Q: What does B3LYP give for tetragonal AgCu15InB15S32 (P-4)?
A: The E_f is -0.4 eV per atom.

Task: estimate the DFT-r2SCAN result for SrLa2O4 (Pnma).
Answer: E_f -3.4 eV per atom

Task: estimate the r2SCAN+rVV10 result for rhombohedral NpB6O12 (R-3).
Answer: E_f -2.6 eV per atom

Q: What does r2SCAN+rVV10 give for tetragonal NaTaO3 (P4/mbm)?
A: The E_f is -2.9 eV per atom.
As measured, NaTaO3 (orthorhombic perovskite, Pnma) has a formation enthalpy of -1378 kJ/mol (powder, 298 K, oxide melt solution calorimetry with thermochemical cycle).

Q: What does DFT-r2SCAN give for orthorhombic Ni8N (Pmma)?
A: The E_f is 0.1 eV per atom.

Task: estimate the DFT-HSE06 result for scheelite SrWO4.
Answer: E_f -2.7 eV per atom
In the lab, SrWO4 (I41/a) shows a formation enthalpy of -1639.7 kJ/mol (tetragonal, 298 K).

Q: What does r2SCAN+rVV10 give for cubic Rb2RuBr6 (Fm-3m)?
A: The E_f is -1.2 eV per atom.

Q: What does DFT-HSE06 give for olivine-type CaYGaO4 (Pnma)?
A: The E_f is -2.9 eV per atom.

Task: estimate the DFT-r2SCAN result for orthorhombic CaReO4 (Cmcm).
Answer: E_f -2.4 eV per atom

Q: What does r2SCAN+rVV10 give for KPtIn (P21/c)?
A: The E_f is -0.3 eV per atom.

Q: What does r2SCAN+rVV10 give for rhombohedral MoSi2N4 (R3m)?
A: The E_f is -1.1 eV per atom.

Task: estimate the DFT-r2SCAN result for orthorhombic CuAl3Si2O10 (Pca21).
Answer: E_f -2.7 eV per atom

Task: estimate the DFT-r2SCAN result for orthorhombic Y3Ni2C4I (Amm2).
Answer: E_f -0.5 eV per atom

Task: estimate the DFT-r2SCAN result for orthorhombic CoAl (Imma) (ISPIN = 1).
Answer: E_f -0.3 eV per atom
As measured, CoAl (CsCl type, Pm-3m) has a formation enthalpy of -26.4 kcal/mol.

Q: What does r2SCAN+rVV10 give for CsScTe2 (P63/mmc)?
A: The E_f is -1.5 eV per atom.

Task: estimate the r2SCAN+U result for Y11GaW12O48 (Cm).
Answer: E_f -2.8 eV per atom

Q: What does DFT-r2SCAN give for tetragonal SrLaSc3RuSn2 (P4mm)?
A: The E_f is -0.7 eV per atom.

Q: What does DFT-r2SCAN give for monoclinic MnFe3Pd5 (C2)?
A: The E_f is -0.1 eV per atom.

Q: What does r2SCAN+rVV10 give for orthorhombic In4Se5 (Cmcm)?
A: The E_f is -0.6 eV per atom.

Task: estimate the DFT-r2SCAN result for triclinic ScCuGaGe24Si32P5 (P1) (ISPIN = 1).
Answer: E_f 0.0 eV per atom

Q: What does DFT-r2SCAN give for Sr2CaMoO6 (P21/c)?
A: The E_f is -2.9 eV per atom.

Task: estimate the DFT-r2SCAN result for tetragonal AlCr4Te4 (I4/m).
Answer: E_f -0.2 eV per atom

Q: What does OFR2 give for cubic Zn3N2?
A: The E_f is 0.0 eV per atom.
Experimentally, Zn3N2 (Ia-3) has a formation enthalpy of -23 kJ/mol (cubic).

Task: estimate the r2SCAN+rVV10 result for triclinic PbAu7TcSb7F48 (P1).
Answer: E_f -2.0 eV per atom